Simulation summary

Within GGA-PBEsol, MgGeO3 ilmenite (-1.5% uniaxial deformation along [1-100]) is found to have a volume of 9.7 Å³/atom. As measured, unstrained MgGeO3 (R-3) has a volume of 9.67 Å³/atom (diffraction).